How well do first-principles methods describe LiLaP4O12 (C2/c)?

### Volume
| source | value | notes |
|---|---|---|
| r2SCAN meta-GGA | 13.08 Å³/atom | calculated |
| experiment | 12.50 Å³/atom | 298 K, diffraction |